DFT results

2H graphite (carbon)
functional: optB88-vdW
cell volume per atom: 8.8 A^3/atom
lab value: volume 8.82 Å³/atom (diffraction)

α-hafnium
functional: LAK
cell volume per atom: 23.4 A^3/atom
lab value: volume 22.38 Å³/atom (diffraction)

B1 magnesium sulphide
functional: PBEsol
cell volume per atom: 17.4 A^3/atom
lab value: volume 17.61 Å³/atom (diffraction)

zinc-blende aluminium phosphide, at p = 1.5 GPa
functional: PET-OMAD-S (machine-learned potential)
cell volume per atom: 20.1 A^3/atom

rock-salt barium selenide, at p = 8 GPa
functional: PET-OMAD-S (machine-learned potential)
cell volume per atom: 30.5 A^3/atom
lab value: BaSe (Fm-3m) at ambient pressure: volume 35.94 Å³/atom (diffraction)

B₂AsSb [P4̄m2], ε_biax = +2% in the (100) plane
functional: PBEsol
cell volume per atom: 16.2 A^3/atom

ordered Si₀.₅Sn₀.₅ [P6₃mc], ε_biax = +1.5% in the (0001) plane
functional: GFN1-xTB (tight binding)
cell volume per atom: 28.1 A^3/atom

HfRuTi₂N₄ [P4mm]
functional: PBEsol
cell volume per atom: 10.0 A^3/atom

bcc barium metal, +2.4% uniaxial deformation along [111]
functional: LDA
cell volume per atom: 50.7 A^3/atom
lab value: unstrained Ba (Im-3m): volume 62.50 Å³/atom (5 K, diffraction)

TiNi2B [Fm-3m]
functional: LDA
cell volume per atom: 10.0 A^3/atom

Ru₂GeHf [P4/mmm]
functional: PBEsol
cell volume per atom: 15.0 A^3/atom

ordered Ga₀.₂₅Al₀.₇₅As [P4̄3m]
functional: GFN1-xTB (tight binding)
cell volume per atom: 22.2 A^3/atom